monoclinic FeO7Ti2V (P21/c); r²SCAN+U; volume per atom: 10 A^3/atom
orthorhombic mercuric bromoiodide (Cmc21); r²SCAN+D4; volume per atom: 37 A^3/atom
tetragonal CsH2K (P4/nmm); r²SCAN+rVV10; volume per atom: 28 A^3/atom
orthorhombic Cs3Pb4Rb (Cmcm); r²SCAN; volume per atom: 51 A^3/atom
cubic CsPaSe3 (Pm-3m); r²SCAN+rVV10; volume per atom: 33 A^3/atom
rhombohedral KP3Zn4 (R-3m); HSEsol; volume per atom: 20 A^3/atom [observed: volume 20.19 Å³/atom (200 K, diffraction)]
orthorhombic BF5Mn (Cmc21); r²SCAN+U; volume per atom: 15 A^3/atom
Ta4Ir3Pd (P4/mmm); r²SCAN; volume per atom: 16 A^3/atom